formula	space group	functional	remark	mean atomic volume [Å³/atom]	experiment
boron monoarsenide	No. 187	rev-vdW-DF2	-	18.3	BAs (F-43m): volume 13.63 Å³/atom (diffraction)
ZrBe5	No. 155	PW91	-	11.7	-
cubic aluminum monophosphide	-	DFT-PBE	-	20.9	-
hafnium germanate	No. 22	DFT-PBE	-	12.6	HfGeO4 (I41/a): volume 10.34 Å³/atom (diffraction)
ScCu2AlO4	No. 164	rigid-ion Morse (force field)	-	11.3	-
rutile vanadium(IV) oxide	No. 136	MACE-MPA-0 (machine-learned potential)	doubtful: it relaxed to a cell whose proportions differ from the given one's by over 8%	10.3	volume 9.77 Å³/atom (diffraction)
tritantalum pentanitride	No. 63	DFT-PBEsol	-	12.7	volume 12.82 Å³/atom (diffraction)
Ga4PAs3	No. 8	DFT-PBE	-	23.0	-
Sn2PbSi	R3m	PET-OMat-S (machine-learned potential)	-	34.0	-
Ba2ZrTiO6	No. 123	rigid-ion Morse (force field)	-	13.8	-
Cs4SnPb3I12	Im-3m	optB88-vdW	-	51.8	-
Hf2ZrN4	No. 227	DFT-PBEsol	-	13.1	-
CdHgTe2	No. 115	AM05	-	34.9	-
perovskite potassium metatantalate	-	WC	-	12.7	volume 12.69 Å³/atom (298 K, diffraction)
FePdSi4	No. 166	DFT-PBEsol	-	14.2	-
LaOBiS2	P4/nmm	MACE-MPA-0+D3(BJ) (machine-learned potential)	-	22.3	-